Computed values

1. Ti₈Sb (space group I4/mmm, #139): r²SCAN volume 17.6 Å³ per atom
2. Cs₂Cd₃Br₈ (space group C2/m, #12): r²SCAN+rVV10 volume 36.9 Å³ per atom
3. C₄H₁₀N₁₂O₈ (space group C2/c, #15): r²SCAN+rVV10 volume 9.6 Å³ per atom; vs expt.: volume = 10.27 Å³/atom (296 K, diffraction)
4. K2CdPdF6 (space group Fm-3m): r²SCAN volume 16.3 Å³ per atom
5. Fe6NiPt (space group Cmmm): r²SCAN volume 12.3 Å³ per atom
6. V₅Se₄S₄ (space group C2/m, #12): r²SCAN volume 18.7 Å³ per atom
7. Cu₆ZrWS₈ (space group F-43m, #216): r²SCAN volume 20.8 Å³ per atom
8. K₃PuCl₆ (space group R-3, #148): r²SCAN+rVV10 volume 34.0 Å³ per atom
9. TiV₂Al₄ (space group I4/mmm, #139): r²SCAN volume 15.1 Å³ per atom
10. MgZr₂Pd₂ (space group P4/mbm, #127): r²SCAN volume 19.3 Å³ per atom
11. C₄H₆N₇NaO₂ (space group P2₁/c, #14): r²SCAN+rVV10 volume 9.4 Å³ per atom; vs expt.: volume = 9.84 Å³/atom (163 K, diffraction)
12. NbRh2Ir (space group P4/mmm): r²SCAN volume 14.6 Å³ per atom